DFT results

Within SevenNet-0 (machine-learned potential), MgPdTe4 [P21/c] is found to have a volume of 27 Å3/atom.
Within PET-MAD-S 1.6 (machine-learned potential), ThCr2Si2-type BaRu2As2 [I4/mmm] (-0.75% biaxial strain in the (001) plane) is found to have a volume of 21 Å3/atom.
Ta2Nb2Mo2C3 [C2/m] was studied in GGA-PBEsol, where its volume equals 13 Å3/atom.
Within r²SCAN, Sn5C3 [P-43m] is found to have a volume of 20 Å3/atom.
Within GFN1-xTB (tight binding), C3Si [P3m1] is found to have a volume of 8 Å3/atom.
Within EAM (force field), NiPd intermetallic [P-3m1] (-1% [11-20] uniaxial strain) is found to have a volume of 13 Å3/atom.
Within rev-vdW-DF2, SiC [P63/mmc] (at 2 GPa) is found to have a volume of 14 Å3/atom. In experiments on SiC (27-layer polytype, R3m) at ambient pressure, the volume is 10.34 Å³/atom (diffraction).
Within GGA-PBEsol, Au2Ag3In3 intermetallic [Pmm2] (-1.5% [100] uniaxial strain) is found to have a volume of 19 Å3/atom.
Ge3ZrSn2O9 [P-3m1] was studied in GGA-PBE, where its volume equals 14 Å3/atom.
Within GGA-PBEsol, Cs2SnCl3I3 [R3m] is found to have a volume of 38 Å3/atom.
wurtzite InAs [P63mc] (+1.5% biaxial strain in the (0001) plane) was studied in LDA, where its volume equals 28 Å3/atom. Measurements on unstrained InAs (F-43m) find a volume of 27.79 Å³/atom (diffraction).
Within LDA, MoSSe [P-6m2] ((0001) biaxial strain, ε = +1.5%) is found to have a volume of 19 Å3/atom.
praseodymium zinc oxide (Pr2ZnO4) [I4/mmm] was studied in CHGNet 0.3.0 (machine-learned potential), where its volume equals 15 Å3/atom.
LiGaO2 [P4mm] was studied in r2SCAN+rVV10, where its volume equals 13 Å3/atom. Experimentally, LiGaO2 (Pna21) has a volume of 10.75 Å³/atom (diffraction).
Within LDA, zinc-blende GaN [F-43m] is found to have a volume of 11 Å3/atom. In the lab, GaN (P63mc) shows a volume of 11.52 Å³/atom (diffraction).
Within GGA-PBE, Al4SbAs3 [P-43m] ((001) biaxial strain, ε = -0.75%) is found to have a volume of 25 Å3/atom.